Relaxed structures from a DFT study of interstitial Ru in LaAlO3 (R-3c)

They can include metastable forms and reference structures, such as a clean host or a free molecule. Learned potentials proposed many of the starting structures, and made any amorphous part.

A periodic cell (Al16La16O48Ru, charge +5, atomic moments summing to 0.9 μB), relaxed in r2SCAN with forces of up to 0.23 eV/Å left:
81
Lattice="-5.3688 3.0997 8.7405 -5.3688 -3.0997 -8.7405 0 -6.1993 8.7405" pbc="T T T"
La -5.4 -3.14 -5.398
O -5.186 -4.684 -3.257
O -6.719 -2.429 -3.291
O -3.994 -2.313 -3.136
Al -5.387 -3.071 -2.197
La -5.341 -6.511 -1.39
O -6.693 -4.122 -1.18
La -8.095 -1.488 -1.14
O -5.527 -1.494 -1.061
La -2.638 -1.433 -1.126
O -4.334 -3.844 -0.765
Al -2.715 -4.622 -0.01
Ru -5.715 -4.484 0.488
O -6.821 -5.95 0.771
O -4.155 -5.652 0.865
O -9.33 -1.048 0.944
O -7.46 -3.492 1.016
O -3.913 -0.588 1.021
O -1.301 -0.85 1.075
O -6.771 -0.574 1.138
O -2.751 -3.126 1.229
O -5.212 -7.994 1.295
La -5.249 -2.277 1.439
Al -5.34 -6.448 2.23
Al -2.569 -1.486 2.232
Al -8.094 -1.393 2.264
O -5.538 -4.575 2.523
O -9.333 -2.413 3.165
O -8.279 0.12 3.236
O -2.667 0.1 3.212
O -6.704 -6.896 3.317
La -8.092 -4.666 3.25
La -2.658 -4.634 3.285
O -1.31 -2.211 3.349
O -4.038 -6.767 3.416
O -4.011 -2.153 3.394
O -6.696 -2.079 3.373
La -5.363 0.265 3.388
Al -8.039 -7.724 4.375
Al -2.718 -7.705 4.391
Al -5.39 -2.945 4.467
O -4.103 -4.044 5.194
O -9.418 -4.021 5.334
O -6.713 -3.937 5.276
O -6.709 0.699 5.349
O -1.382 -3.855 5.423
La -8.048 -1.499 5.426
La -2.711 -1.528 5.409
O -4.039 0.764 5.428
O -7.998 -6.261 5.532
La -5.388 -6.21 5.507
O -2.573 -6.236 5.538
O -5.33 -1.597 5.665
Al -8.041 -4.645 6.473
Al -2.766 -4.637 6.488
Al -5.406 0.05 6.572
O -8.119 -2.965 7.434
O -2.992 -3.022 7.421
O -4.104 -5.387 7.548
O -5.483 1.663 7.51
O -9.389 -5.415 7.658
O -6.744 -5.258 7.652
O -1.404 -5.313 7.748
La -5.487 -3.076 7.653
O -6.869 -0.634 7.653
O -4.065 -0.544 7.766
Al -2.914 -1.638 8.6
Al -5.417 -6.029 8.65
Al -5.357 3.05 8.758
La -8.045 -4.653 9.808
La -2.764 -4.722 9.824
O -5.321 -4.586 9.825
O -6.822 -2.382 9.753
O -4.092 -2.243 9.816
La -5.469 0.023 9.825
Al -5.412 -3.044 10.891
O -5.497 -1.491 11.919
O -6.737 -3.861 11.991
O -4.038 -3.767 12.05
Al -5.35 -0.004 13.042
La -5.394 -3.125 14.151

A periodic cell (Al16La16O48Ru, charge +5, atomic moments summing to 2.8 μB), relaxed in r2SCAN with forces of up to 0.30 eV/Å left:
81
Lattice="-5.3688 3.0997 8.7405 -5.3688 -3.0997 -8.7405 0 -6.1993 8.7405" pbc="T T T"
La -5.397 -3.138 -5.383
O -6.734 -2.468 -3.263
O -5.156 -4.691 -3.245
O -4.006 -2.299 -3.156
Al -5.366 -3.076 -2.171
La -5.321 -6.514 -1.435
O -6.669 -4.212 -1.177
La -8.101 -1.482 -1.136
O -5.558 -1.476 -1.079
La -2.633 -1.447 -1.14
O -4.292 -3.734 -0.727
Al -2.729 -4.598 -0.028
Ru -5.774 -4.54 0.515
O -4.202 -5.647 0.827
O -6.874 -5.937 0.877
O -7.497 -3.423 0.975
O -9.336 -1.024 0.951
O -3.904 -0.6 1.008
O -1.303 -0.841 1.076
O -6.752 -0.584 1.134
O -5.222 -7.963 1.288
O -2.71 -3.134 1.253
La -5.208 -2.294 1.407
Al -2.558 -1.488 2.243
Al -8.079 -1.411 2.247
Al -5.338 -6.443 2.274
O -5.495 -4.566 2.59
La -8.086 -4.664 3.248
O -9.324 -2.416 3.169
O -8.263 0.107 3.235
O -2.676 0.099 3.215
La -2.654 -4.622 3.292
O -6.682 -2.096 3.345
O -6.677 -6.92 3.363
O -4.006 -6.771 3.404
O -4 -2.152 3.386
O -1.292 -2.191 3.361
La -5.362 0.252 3.38
Al -8.037 -7.73 4.383
Al -2.709 -7.707 4.39
Al -5.387 -2.964 4.439
O -4.102 -4.045 5.206
O -9.42 -4.037 5.321
O -6.723 -3.929 5.277
O -6.713 0.694 5.348
O -1.386 -3.85 5.418
La -8.028 -1.499 5.41
La -2.716 -1.535 5.412
O -4.052 0.775 5.417
O -7.993 -6.27 5.542
La -5.395 -6.208 5.514
O -2.572 -6.233 5.54
O -5.329 -1.597 5.639
Al -8.041 -4.649 6.467
Al -2.765 -4.635 6.5
Al -5.41 0.052 6.562
O -8.143 -2.957 7.423
O -3.004 -3.028 7.442
O -4.103 -5.405 7.549
O -5.489 1.667 7.51
La -5.497 -3.074 7.637
O -9.39 -5.413 7.655
O -1.4 -5.3 7.748
O -6.751 -5.237 7.659
O -6.845 -0.646 7.652
O -4.059 -0.536 7.729
Al -5.43 -6.028 8.646
Al -2.946 -1.623 8.589
Al -5.365 3.062 8.756
O -6.853 -2.4 9.747
La -2.797 -4.756 9.828
La -8.053 -4.65 9.818
O -5.323 -4.589 9.826
O -4.114 -2.216 9.808
La -5.464 0.03 9.821
Al -5.417 -3.043 10.886
O -5.511 -1.488 11.91
O -6.721 -3.866 11.998
O -4.026 -3.759 12.04
Al -5.344 -0.007 13.032
La -5.392 -3.136 14.143

A periodic cell (Al16La16O48Ru, charge +4), relaxed in r2SCAN with forces of up to 0.41 eV/Å left:
81
Lattice="-5.3688 3.0997 8.7405 -5.3688 -3.0997 -8.7405 0 -6.1993 8.7405" pbc="T T T"
Al -5.39 -3.076 -8.675
La -5.306 -3.005 -5.452
O -6.587 -2.131 -3.282
O -3.964 -2.415 -3.245
O -5.415 -4.676 -3.097
Al -5.229 -3.043 -2.079
O -5.332 -1.458 -1.11
La -5.349 -6.202 -1.048
O -3.977 -3.772 -0.967
La -2.692 -1.585 -0.972
O -6.68 -3.698 -0.939
La -8.032 -1.314 -0.941
Al -8.067 -4.535 0.103
Al -5.34 0.006 0.057
O -6.771 -5.62 0.853
O -9.374 -0.866 1.015
O -4.051 -5.417 1.114
La -5.389 -3.102 1.1
O -4.014 -0.891 1.128
O -6.704 -0.816 1.111
O -5.239 -7.803 1.216
O -2.488 -3.154 1.15
O -8.009 -3.174 1.324
O -1.289 -0.794 1.29
Al -5.44 -6.196 2.169
Al -2.7 -1.562 2.243
Al -8.082 -1.522 2.244
La -2.645 -4.905 3.072
O -5.701 -4.597 3.096
O -6.783 -6.962 3.22
O -4.036 -2.576 3.223
O -8.157 0.102 3.179
La -8.168 -4.627 3.318
O -9.559 -2.197 3.314
La -5.395 0.028 3.29
O -4.083 -6.87 3.432
O -6.76 -2.127 3.449
O -2.818 0.044 3.36
O -1.643 -2.339 3.646
Al -8.1 -7.587 4.327
Al -5.562 -3.211 4.272
Al -0.043 -3.096 4.406
Al -8.027 1.497 4.432
Ru -3.051 -2.881 4.99
O -4.116 -4.417 5.215
O -1.436 -4.088 5.335
O -9.483 -3.937 5.422
O -6.623 0.487 5.351
La -5.424 -6.269 5.493
O -7.996 -6.146 5.499
O -6.748 -3.814 5.505
O -4.815 -1.91 5.455
La -8.136 -1.552 5.493
O -4.047 0.961 5.563
O -2.511 -6.46 5.719
La -2.484 -0.743 5.804
Al -2.661 -4.891 6.636
Al -8.085 -4.608 6.563
Al -5.375 0.112 6.66
O -2.857 -3.025 7.035
O -8.182 -3.059 7.597
O -6.637 -0.882 7.578
O -5.573 1.64 7.648
O -9.422 -5.424 7.655
O -4.015 -5.37 7.745
O -6.726 -5.339 7.74
La -5.387 -3.134 7.667
O -1.356 -5.25 7.844
O -3.984 -0.542 7.771
Al -8.024 -1.572 8.726
O -4.022 -2.411 9.697
La -8.059 -4.668 9.842
O -6.727 -2.485 9.752
La -5.347 0.019 9.837
La -2.703 -4.684 9.917
O -5.312 -4.737 9.965
Al -5.361 -3.109 10.898
O -5.426 -1.439 11.85
O -6.712 -3.863 12.073
O -4.059 -3.723 12.075
La -5.371 -3.116 14.222

A periodic cell (Al16La16O48Ru, charge +4), relaxed in r2SCAN:
81
Lattice="-5.3688 3.0997 8.7405 -5.3688 -3.0997 -8.7405 0 -6.1993 8.7405" pbc="T T T"
La -5.384 -3.126 -5.389
O -5.18 -4.689 -3.269
O -6.713 -2.427 -3.287
O -3.988 -2.324 -3.129
Al -5.396 -3.099 -2.177
La -5.343 -6.439 -1.351
O -6.731 -4.113 -1.192
La -8.089 -1.511 -1.135
O -5.513 -1.492 -1.058
La -2.635 -1.442 -1.134
O -4.335 -3.873 -0.777
Al -2.74 -4.632 -0.014
Ru -5.746 -4.404 0.575
O -6.807 -5.943 0.792
O -4.136 -5.62 0.918
O -9.32 -1.049 0.932
O -7.513 -3.444 1.038
O -3.917 -0.564 1.048
O -1.297 -0.845 1.074
O -6.744 -0.578 1.137
O -2.735 -3.106 1.216
O -5.202 -7.991 1.296
La -5.176 -2.284 1.374
Al -5.353 -6.425 2.219
Al -2.553 -1.479 2.245
Al -8.068 -1.425 2.24
O -5.562 -4.562 2.621
La -8.09 -4.672 3.247
O -9.326 -2.422 3.164
O -8.267 0.104 3.228
O -2.661 0.1 3.218
O -6.704 -6.914 3.326
La -2.674 -4.639 3.269
O -1.299 -2.209 3.349
O -6.672 -2.074 3.346
O -4.047 -6.785 3.425
O -4 -2.146 3.379
La -5.36 0.251 3.378
Al -8.034 -7.728 4.377
Al -2.715 -7.712 4.387
Al -5.393 -2.972 4.42
O -4.102 -4.059 5.175
O -9.425 -4.021 5.337
O -6.723 -3.934 5.277
O -6.704 0.696 5.34
O -1.383 -3.85 5.432
La -8.043 -1.517 5.412
La -2.708 -1.539 5.42
O -4.035 0.757 5.432
O -8.006 -6.267 5.54
La -5.401 -6.218 5.5
O -2.565 -6.237 5.537
O -5.328 -1.607 5.638
Al -8.056 -4.645 6.479
Al -2.767 -4.631 6.492
Al -5.408 0.042 6.563
O -8.124 -2.978 7.435
O -3.03 -3.032 7.418
O -4.103 -5.408 7.542
O -5.49 1.664 7.504
La -5.489 -3.071 7.638
O -6.881 -0.643 7.635
O -9.403 -5.406 7.654
O -6.752 -5.26 7.652
O -1.405 -5.305 7.748
O -4.086 -0.561 7.765
Al -5.427 -6.021 8.647
Al -2.891 -1.645 8.592
Al -5.355 3.06 8.755
O -6.813 -2.372 9.744
La -2.754 -4.707 9.815
La -8.063 -4.649 9.805
O -5.324 -4.58 9.816
O -4.081 -2.244 9.822
La -5.458 0.013 9.821
Al -5.412 -3.044 10.882
O -5.51 -1.498 11.923
O -6.744 -3.863 11.98
O -4.048 -3.775 12.055
Al -5.351 -0.008 13.048
La -5.386 -3.104 14.16

A periodic cell (Al40La40O120Ru, charge +2, atomic moments summing to 1.9 μB), relaxed in r2SCAN:
201
Lattice="-2.6844 -4.6495 13.1107 8.0532 7.7492 8.7405 -13.4219 1.5498 4.3702" pbc="T T T"
La -5.394 0.011 3.317
O -2.811 -0.014 3.301
La 0.028 0.013 3.295
O -1.253 2.185 3.283
O 1.431 2.435 3.251
Al -2.689 1.548 4.364
Al -8.055 1.551 4.377
O -4.121 0.91 5.444
O -2.566 3.109 5.431
La -0.028 3.087 5.444
O 2.811 3.114 5.439
La -2.68 -1.545 5.489
O -6.798 0.656 5.483
O -1.431 0.665 5.488
O -9.481 0.908 5.456
O 1.252 0.915 5.456
O -7.922 3.107 5.452
La -5.367 3.102 5.461
Al 2.623 4.633 6.469
Al -10.734 0.006 6.568
Al -5.375 0.004 6.558
Al -0.004 -0.001 6.555
O -9.31 -0.66 7.621
O -3.94 -0.656 7.614
La -8.054 1.547 7.648
La -2.702 1.544 7.636
O 4.118 3.912 7.568
O -6.625 3.994 7.627
O -1.269 3.965 7.593
O -6.631 -0.902 7.659
O -1.261 -0.914 7.651
O -10.856 1.541 7.679
O -5.5 1.542 7.659
O -0.132 1.525 7.664
O -9.301 3.74 7.666
O -3.942 3.741 7.655
O 1.415 3.745 7.676
Al -8.061 -1.54 8.741
Al -2.689 -1.531 8.739
Al -10.733 3.102 8.745
Al -5.368 3.099 8.733
Al -0.07 3.061 8.707
Ru 4.026 5.425 8.74
O -4.115 -2.152 9.818
O -13.288 0.011 9.822
La -10.733 0.007 9.832
O -7.934 0.02 9.818
La -5.381 0.023 9.824
O -2.557 0.009 9.817
La -0.015 -0.02 9.835
O -1.459 2.431 9.802
O -6.802 2.46 9.816
La -8.029 4.64 9.793
O -5.244 4.645 9.815
La -2.681 4.641 9.827
O -0.046 4.652 9.83
O 1.251 7.086 9.823
O 6.638 7.105 9.804
O -1.42 -2.422 9.856
O -9.486 2.228 9.876
O -4.125 2.21 9.861
O 1.213 2.196 9.896
O -1.437 6.893 9.871
O 3.935 6.937 9.912
La 2.241 4.361 10.197
Al -5.376 -3.016 10.899
Al -2.698 1.538 10.913
Al -8.056 1.555 10.925
Al -5.304 6.159 10.9
Al -0.066 6.24 10.95
Al 5.43 6.216 11.011
O -3.898 -3.745 11.955
O -10.871 -1.556 12.031
O -0.128 -1.558 12.033
La -13.394 -1.536 11.993
La -8.057 -1.519 12.007
O -5.491 -1.546 12.033
La -2.67 -1.53 12.016
O -9.313 0.648 12.034
O 1.431 0.602 12.033
O -3.945 0.651 12.027
O -11.998 0.888 11.997
O -6.627 0.889 11.992
O -1.265 0.872 11.994
La -10.751 3.075 12.017
O -8.173 3.084 12.035
La -5.348 3.083 12.012
O -2.785 3.08 12.034
O -6.62 5.313 12.028
O 4.094 5.286 12.034
O -3.933 5.505 11.979
O -5.324 7.746 12.021
La -2.689 7.757 12.023
O -0.126 7.753 12.036
La -0.135 3.046 12.123
O 2.528 3.023 12.127
O -1.282 5.317 12.06
O 1.362 5.531 12.063
Al -10.74 -0.004 13.113
Al -5.367 0.005 13.107
Al 0.004 -0.019 13.111
Al -7.997 4.557 13.129
Al -2.699 4.655 13.12
Al 2.685 4.653 13.19
La -10.76 -3.082 14.209
O -7.934 -3.083 14.186
La -5.356 -3.074 14.203
O -2.553 -3.074 14.187
O -9.48 -0.889 14.229
O -4.109 -0.887 14.223
O -12.162 -0.651 14.194
O -6.794 -0.648 14.187
O -1.423 -0.635 14.2
O -10.616 1.546 14.187
La -8.05 1.519 14.214
La -2.713 1.536 14.227
La 2.685 1.534 14.202
O -5.236 1.556 14.19
O 0.126 1.564 14.175
O -6.788 3.743 14.234
O -1.434 3.758 14.234
O 3.945 3.77 14.241
O -9.49 3.984 14.207
O -4.119 4.007 14.187
O 1.248 4.022 14.231
O -7.894 6.176 14.232
La -5.331 6.209 14.201
O -2.586 6.214 14.199
La -0.021 6.203 14.222
O 2.816 6.217 14.199
O -4.1 8.434 14.257
Al -8.052 -1.555 15.295
Al -13.409 -1.538 15.308
Al -2.681 -1.548 15.295
Al -10.731 3.016 15.322
Al -5.367 3.097 15.299
Al -0.002 3.101 15.314
O -6.62 -2.228 16.344
O 1.423 2.429 16.35
O -9.305 -2.46 16.404
O -14.648 -2.431 16.418
O -11.982 -2.209 16.36
La -10.725 -0.024 16.397
O -8.173 -0.02 16.402
La -5.374 -0.007 16.388
O -2.819 -0.011 16.398
La -0.005 -0.004 16.362
O -6.62 2.181 16.395
O -1.253 2.18 16.398
O -9.304 2.414 16.367
O -3.937 2.447 16.364
La -8.06 4.635 16.405
O -5.508 4.642 16.398
O -0.142 4.635 16.422
O 5.242 4.635 16.416
La -2.689 4.654 16.401
La 2.684 4.665 16.39
O -3.94 6.842 16.407
O -6.609 7.09 16.37
Al 2.683 1.547 17.401
Al -16.037 -3.061 17.513
Al -8.046 1.54 17.48
Al -2.688 1.552 17.478
Al -5.366 6.197 17.483
O -7.912 3.115 18.539
O 2.84 3.177 18.464
La -13.404 -1.544 18.584
O -12.167 0.656 18.606
O -6.797 0.66 18.599
O -1.445 0.659 18.591
O -9.476 0.902 18.561
O -4.114 0.907 18.554
O 1.274 0.914 18.557
La -5.366 3.095 18.56
O -2.545 3.108 18.563
La 0.006 3.115 18.556
O -4.118 5.302 18.597
O 1.25 5.336 18.595
O -6.801 5.569 18.562
O -1.434 5.569 18.566
Al -8.052 4.648 19.647
Al -10.731 -0.004 19.663
Al -5.373 -0.006 19.653
Al -2.687 4.652 19.662
La 3.128 1.839 20.394
La -8.033 1.547 20.739
O -0.16 1.573 20.73
O -9.302 3.727 20.73
O -6.62 3.991 20.727
O -1.266 4.006 20.727
O -10.87 1.532 20.763
O -5.468 1.535 20.762
La -2.723 1.541 20.76
O -3.935 3.743 20.774
O 1.437 3.765 20.754
Al -5.355 3.094 21.841
Al -0.057 3.192 21.832
La -7.92 4.704 22.838
O -9.416 2.219 22.898
O -6.772 2.433 22.902
O -5.269 4.669 22.927

A periodic cell (Al40La40O120Ru, charge +4), relaxed in r2SCAN:
201
Lattice="-2.6844 -4.6495 13.1107 8.0532 7.7492 8.7405 -13.4219 1.5498 4.3702" pbc="T T T"
La -5.403 0.03 3.343
O -2.832 0.04 3.33
O -1.327 2.275 3.281
La -0.002 0.002 3.36
O 1.351 2.482 3.409
Al -2.68 1.548 4.439
Al -8.069 1.55 4.382
O -6.749 0.627 5.415
O -1.343 0.644 5.432
La -2.67 -1.558 5.53
O -9.434 0.788 5.471
O -4.047 0.842 5.532
La -5.377 3.082 5.472
O -2.503 3.056 5.532
La 0.014 3.093 5.482
O -7.944 3.02 5.557
O 2.795 2.955 5.623
Al 2.685 4.633 6.549
Al -5.368 -0.005 6.579
Al 0.002 -0.018 6.583
Al -2.642 4.625 6.553
O -10.919 1.605 7.521
La -8.051 1.458 7.592
O -5.528 1.574 7.595
O -0.073 1.62 7.563
O -9.402 3.838 7.628
O -3.969 3.781 7.605
O 4.294 4.2 7.56
O -6.704 -0.838 7.656
O -1.341 -0.785 7.685
La -2.654 1.524 7.656
O 1.496 3.87 7.748
O -6.663 4.001 7.693
O -1.251 4.013 7.718
O -4.027 -0.674 7.773
O -9.397 -0.635 7.761
La 5.222 6.834 8.297
Al -10.775 3.058 8.738
Al -5.307 3.057 8.725
Al -2.687 -1.588 8.771
Al 0.036 3.082 8.758
O -1.364 -2.504 9.746
O -9.383 2.12 9.688
O -4.018 2.099 9.728
La -8.103 4.296 9.65
O -4.052 -2.47 9.849
La -10.755 -0.035 9.839
La -5.364 0.026 9.813
O 1.302 2.166 9.783
O -12.084 2.284 9.835
O -1.362 2.314 9.814
La -2.587 4.6 9.806
O -1.366 6.824 9.763
O 1.258 6.996 9.816
O -13.308 -0.08 9.945
O -7.866 -0.112 9.94
La -0.017 -0.019 9.853
O -6.698 2.322 9.859
O -5.047 4.487 9.906
O 0.117 4.572 9.948
La 2.622 4.666 9.929
O -2.585 -0.131 9.98
O 3.855 6.946 10.035
O 6.734 7.134 10.013
Al -5.208 6.036 10.838
Al -8.064 1.495 10.943
Al -2.679 1.536 10.932
Al 2.67 1.56 10.901
Al -0.013 6.204 10.94
Al -5.383 -2.939 11.032
Ru -7.742 6.766 10.952
Al 5.367 6.196 11.125
O -5.977 7.558 11.713
O -6.74 5.222 11.794
O -5.487 -1.385 11.92
O -8.29 3.123 11.948
O -2.811 3.179 11.915
O -0.126 7.814 11.95
O -10.906 -1.513 11.967
O -0.222 -1.538 11.965
O -9.414 0.701 11.976
O 1.364 0.693 12.002
La -10.789 3.027 12.037
La -5.322 3.034 12.016
La -0.017 3.085 12.039
O 2.515 3.141 11.96
O -1.329 5.409 12.04
La -2.626 7.746 12.021
La -8.109 -1.517 12.059
La -2.684 -1.498 12.059
O -4.009 0.795 12.059
O -12.09 0.894 12.127
O -6.724 0.944 12.143
O -1.325 0.92 12.113
O 4.063 5.323 12.062
O 1.38 5.573 12.088
O -4.077 -3.67 12.232
O -4.047 5.605 12.167
Al -10.76 -0.002 13.118
Al -5.379 0.043 13.129
Al -0.003 -0.01 13.111
Al -8.049 4.633 13.106
Al 2.684 4.646 13.134
Al -2.688 4.651 13.124
Al -2.667 -4.502 13.235
O -4.106 8.315 14.021
O -9.434 -0.881 14.138
La 2.693 1.55 14.107
O -1.359 3.716 14.124
O 4.004 3.72 14.139
O -6.728 3.783 14.089
O -9.468 4.043 14.146
La -10.784 -3.07 14.221
O -4.049 -0.891 14.159
O -6.727 -0.752 14.221
O -1.362 -0.684 14.25
O -10.579 1.529 14.246
La -8.06 1.552 14.207
La -2.69 1.566 14.231
O -4.044 3.899 14.209
O 1.322 3.93 14.232
La -0.013 6.173 14.212
O -7.893 6.251 14.239
O -8.014 -3.111 14.331
O -2.459 -3.084 14.31
O -12.104 -0.723 14.252
O -5.254 1.511 14.298
O 0.184 1.498 14.286
O -2.547 6.13 14.309
La -5.369 6.185 14.255
O 2.834 6.157 14.286
La -5.424 -2.881 14.424
Al -13.459 -1.568 15.298
Al -8.101 -1.521 15.322
Al -2.666 -1.526 15.336
Al -5.369 3.108 15.298
Al 0 3.098 15.31
Al -2.708 7.734 15.295
O -14.852 -2.477 16.325
La -0.029 -0.024 16.333
O -8.177 0.074 16.292
O -5.507 4.708 16.307
O -0.165 4.7 16.322
La 2.691 4.686 16.339
O 5.258 4.696 16.31
O -9.407 -2.322 16.425
La -10.748 -0.004 16.366
La -5.363 0.064 16.438
O -2.824 0.051 16.356
O -6.699 2.311 16.376
O -1.32 2.272 16.388
O 4.023 2.336 16.406
O -9.364 2.498 16.411
La -2.683 4.643 16.394
La -8.046 4.654 16.415
O -4.043 6.951 16.372
O -12.115 -2.206 16.483
O -6.698 -2.181 16.488
O -4.013 2.465 16.483
O 1.339 2.509 16.544
O -6.699 7.097 16.529
Al 2.664 1.491 17.252
Al -8.056 1.551 17.442
Al -2.672 1.551 17.496
Al -5.37 6.186 17.504
Al 0.002 6.169 17.498
O -12.117 0.573 18.44
O 1.398 0.554 18.45
O -6.715 0.639 18.494
O -1.303 0.642 18.522
O -9.407 0.777 18.514
O 1.385 5.152 18.477
O -4.021 5.283 18.48
La -13.378 -1.547 18.586
O -4.02 0.823 18.601
O -7.947 3.029 18.64
La -5.356 3.111 18.578
La -0.038 3.112 18.592
O -6.716 5.413 18.593
O -1.328 5.438 18.62
O -2.529 3.042 18.658
O 2.862 2.477 18.874
Al -10.739 -0.005 19.601
Al -8.059 4.633 19.669
Al -2.701 4.646 19.677
O -10.919 1.632 20.492
La -7.97 1.482 20.614
O -5.496 1.561 20.707
O -0.018 1.667 20.699
O -4.04 3.815 20.733
La -2.69 1.567 20.773
O -6.722 3.966 20.85
O 1.285 4.039 20.843
La -5.383 6.184 20.774
O -1.384 4.021 20.865
Al -5.371 3.08 21.858
Al -0.15 3.186 21.921
O -9.304 1.873 22.547
La -8.035 4.624 22.916
O -6.704 2.379 23.004
O -5.23 4.598 23.004

A periodic cell (Al40La40O120Ru), relaxed in r2SCAN:
201
Lattice="-2.6844 -4.6495 13.1107 8.0532 7.7492 8.7405 -13.4219 1.5498 4.3702" pbc="T T T"
O 1.426 2.406 3.219
La -5.37 -0.003 3.291
La 0.005 0.002 3.29
O -1.252 2.177 3.277
O -2.762 -0.036 3.363
Al -2.681 1.548 4.37
Al -8.053 1.551 4.375
O -2.573 3.129 5.405
O 2.762 3.136 5.378
La -2.677 -1.541 5.467
O -6.803 0.676 5.504
O -1.426 0.693 5.522
O -9.478 0.923 5.468
O -4.119 0.927 5.46
O 1.253 0.922 5.465
La -5.373 3.102 5.461
La -0.005 3.097 5.453
Al 2.665 4.631 6.518
Al -10.734 0.005 6.568
Al -5.373 0.005 6.557
Al 0.002 0.001 6.562
O 4.088 3.746 7.491
O -6.632 -0.914 7.649
O -1.258 -0.929 7.649
O -9.312 -0.677 7.614
O -3.938 -0.669 7.61
La -8.052 1.55 7.649
La -2.696 1.545 7.64
O -3.945 3.727 7.643
O -1.279 3.945 7.588
O -6.621 3.973 7.607
O -10.848 1.521 7.706
O -5.497 1.525 7.682
O -0.129 1.51 7.694
O -9.304 3.724 7.651
O 1.386 3.738 7.65
Al -8.06 -1.542 8.741
Al -2.687 -1.538 8.739
Al -10.742 3.102 8.741
Al -5.37 3.099 8.736
Al -0.059 3.07 8.717
Ru 4.027 5.424 8.741
O -4.113 -2.149 9.826
O -13.286 0.023 9.81
La -10.734 0.015 9.841
O -7.94 0.04 9.79
La -5.379 0.019 9.829
O -2.555 0.021 9.799
La -0.008 -0.011 9.834
O -1.455 2.447 9.817
O -6.798 2.469 9.825
La -2.68 4.646 9.828
La -8.051 4.654 9.821
O -5.239 4.658 9.796
O -0.038 4.668 9.809
O 1.255 7.093 9.842
O 6.667 7.11 9.831
O -1.428 -2.42 9.868
O -4.122 2.221 9.871
O 1.218 2.206 9.897
O -9.484 2.257 9.896
O -1.431 6.909 9.876
O 3.966 7.103 9.99
La 2.331 4.421 10.128
Al -5.372 -3.033 10.903
Al -8.049 1.549 10.929
Al -2.695 1.542 10.919
Al -5.316 6.167 10.903
Al -0.053 6.231 10.948
Al 5.389 6.218 10.963
O -3.903 -3.756 11.954
La -13.404 -1.541 12.004
La -8.052 -1.546 12.019
La -2.677 -1.539 12.017
O -9.313 0.627 12.021
O -3.936 0.635 12.021
O 1.429 0.599 12.025
O -11.999 0.869 11.987
O -6.613 0.854 11.97
O -1.257 0.87 11.984
La -10.728 3.108 12.024
La -5.371 3.092 12.021
O -6.624 5.306 12.009
O -1.288 5.304 12.04
O 4.087 5.292 12.038
O -3.938 5.489 11.975
O -5.33 7.73 12.043
La -2.688 7.752 12.023
O -10.878 -1.568 12.051
O -5.478 -1.563 12.052
O -0.13 -1.571 12.052
O -8.125 3.029 12.079
O 2.541 3.021 12.132
O -2.79 3.068 12.055
La -0.093 3.066 12.09
O 1.352 5.523 12.071
O -0.13 7.74 12.055
Al -10.743 0.001 13.113
Al -5.363 -0.001 13.108
Al 0.003 -0.012 13.113
Al -8.036 4.6 13.112
Al -2.696 4.653 13.119
Al 2.683 4.654 13.176
O -7.982 -3.029 14.142
La -10.735 -3.092 14.201
La -5.377 -3.108 14.198
O -2.555 -3.06 14.158
O -4.107 -0.87 14.235
O -12.171 -0.636 14.201
O -6.793 -0.627 14.201
O -1.426 -0.621 14.203
La -8.054 1.547 14.203
La -2.702 1.54 14.22
La 2.686 1.538 14.202
O -10.629 1.563 14.169
O -5.228 1.567 14.17
O 0.129 1.579 14.157
O -6.775 3.749 14.224
O -1.423 3.774 14.234
O 3.95 3.785 14.247
O -9.47 3.959 14.227
O -4.106 4.017 14.207
O 1.26 4.026 14.242
La -5.357 6.21 14.205
O -2.574 6.227 14.178
La -0.013 6.205 14.215
O 2.813 6.229 14.187
O -9.493 -0.854 14.251
O -7.842 6.144 14.276
O -4.09 8.454 14.264
Al -2.687 -1.552 15.29
Al -13.412 -1.542 15.303
Al -8.057 -1.549 15.292
Al -10.734 3.033 15.319
Al -5.368 3.097 15.295
Al -0.001 3.1 15.31
O -6.622 -2.257 16.326
O 1.419 2.414 16.345
O -9.309 -2.468 16.397
O -14.651 -2.448 16.404
O -11.984 -2.221 16.351
La -10.73 -0.019 16.392
O -8.167 -0.04 16.432
La -5.372 -0.015 16.381
O -2.82 -0.024 16.413
La -0.007 -0.009 16.386
O -6.623 2.169 16.383
O -1.262 2.174 16.38
O -9.311 2.393 16.365
O -3.941 2.434 16.362
O -5.51 4.629 16.418
O -0.142 4.625 16.433
O 5.239 4.62 16.435
La -8.059 4.65 16.382
La -2.685 4.652 16.398
La 2.683 4.66 16.391
O -3.943 6.829 16.394
O -6.619 7.085 16.38
Al 2.686 1.546 17.416
Al -16.048 -3.07 17.504
Al -8.046 1.543 17.48
Al -2.684 1.549 17.479
Al -5.369 6.2 17.483
O -10.61 -1.525 18.54
O -7.911 3.124 18.529
O -2.543 3.12 18.545
O 2.828 3.178 18.46
La -13.412 -1.545 18.581
O -12.168 0.669 18.612
O -6.795 0.677 18.608
O -1.434 0.663 18.582
O -9.474 0.913 18.573
O -4.11 0.92 18.568
O 1.282 0.907 18.554
La -5.369 3.097 18.564
La 0.007 3.1 18.582
O -4.112 5.315 18.601
O 1.258 5.356 18.597
O -6.791 5.574 18.583
O -1.43 5.58 18.579
Al -10.734 -0.004 19.664
Al -5.372 -0.005 19.654
Al -8.051 4.649 19.652
Al -2.685 4.652 19.667
La 3.037 1.778 20.464
La -8.039 1.544 20.747
O -0.212 1.605 20.687
O -9.312 3.722 20.72
O 1.417 3.79 20.735
O -6.63 3.974 20.728
O -1.279 4 20.739
O -10.866 1.52 20.775
O -5.479 1.522 20.784
La -2.696 1.539 20.758
O -3.948 3.732 20.755
Al -5.357 3.096 21.844
Al -0.017 3.149 21.851
O -9.405 2.226 22.892
O -6.765 2.445 22.922
La -7.96 4.684 22.872
O -5.264 4.68 22.908
